We ran PBE on TaVRe [Imma] (+1% uniaxial strain along [001]) and found that its density of states within about 0.2 eV of the Fermi level is 0.906 states/eV per atom.

We ran optB88-vdW on Sc2TeSe [R-3m] and found that its density of states within about 0.2 eV of the Fermi level is 0.599 states/eV per atom.

When a sheet of WReS4 (-2% uniaxial strain in its plane, at right angles to a shortest lattice vector) is calculated with PBE, the density of states within about 0.2 eV of the Fermi level is 0.488 states/eV per atom.

We ran LDA on Pt₃Ni₃Ge₂Si [Pm] ((001) in-plane biaxial strain of -4.5%) and found that its density of states within about 0.2 eV of the Fermi level is 0.257 states/eV per atom.

We ran rSCAN on B2 RhAl (at a pressure of 15 GPa) and found that its density of states within about 0.2 eV of the Fermi level is 0.221 states/eV per atom and its mean Fermi velocity is 6.571 10⁵ m/s.

We ran PBEsol on ZrSi [F4̄3m] (at a pressure of 12 GPa) and found that its density of states within about 0.2 eV of the Fermi level is 0.653 states/eV per atom.

We ran optB88-vdW on ordered Sr₀.₅Ca₀.₅RuO₃ [I4̄2m] and found that its density of states within about 0.2 eV of the Fermi level is 0.538 states/eV per atom, its spin polarisation near the Fermi level is -31.84 % and its largest spin moment on one atom is 1.198 μB.

We ran PBE on alpha-MnTe [P6₃/mmc] ((0001) in-plane biaxial strain of -1%) (remark: doubtful) and found that its density of states within about 0.2 eV of the Fermi level is 0.079 states/eV per atom.

When RhCu3 [Cmme] (at 2 GPa) is calculated with PBE, the density of states within about 0.2 eV of the Fermi level is 0.732 states/eV per atom.

We ran r2SCAN on ordered Ru₂Si₀.₅Ge₀.₅ [P6̄m2] and found that its density of states within about 0.2 eV of the Fermi level is 0.895 states/eV per atom, its spin polarisation near the Fermi level is -48.85 % and its largest spin moment on one atom is 1.154 μB.

When Mn₃Ni₃SbP₂ [P6̄] ((0001) in-plane biaxial strain of +2.4%) is calculated with r2SCAN+rVV10, the density of states within about 0.2 eV of the Fermi level is 0.611 states/eV per atom, the spin polarisation near the Fermi level is -22.15 % and the largest spin moment on one atom is 3.368 μB.

When Au₅Ag [P2/m] is calculated with PBE, the density of states within about 0.2 eV of the Fermi level is 0.268 states/eV per atom.

When MnP-type FeP ([010]–[001] shear strain: +1.12%) is calculated with PBE (remark: doubtful), the density of states within about 0.2 eV of the Fermi level is 0.216 states/eV per atom.

When LuNi4Sn [F-43m] (-0.5% biaxial strain in the (001) plane) is calculated with PBEsol, the density of states within about 0.2 eV of the Fermi level is 0.840 states/eV per atom, the energy relative to the unstrained cell is 0.443 meV/atom and the mean in-plane stress, positive in tension is -1.005 GPa.

When C15 LuFe2 [Fd-3m] (spins alternating (001) planes) is calculated with PBEsol, the density of states within about 0.2 eV of the Fermi level is 1.610 states/eV per atom, the largest spin moment on one atom is 1.401 μB and the energy relative to the ferromagnetic start is 169.9 meV per Fe atom. Experiment gives LuFe2 (Fd-3m) an ordered moment of 1.7 μB (for Fe, by neutron diffraction).

We ran PBE+D3(BJ) on 1T-PtSe₂ [P3̄m1] ((0001) in-plane biaxial strain of -2%) and found that its density of states within about 0.2 eV of the Fermi level is 0.247 states/eV per atom, its mean Fermi velocity is 4.566 10⁵ m/s, its energy relative to the unstrained cell is 9.808 meV/atom and its mean in-plane stress, positive in tension is -3.902 GPa.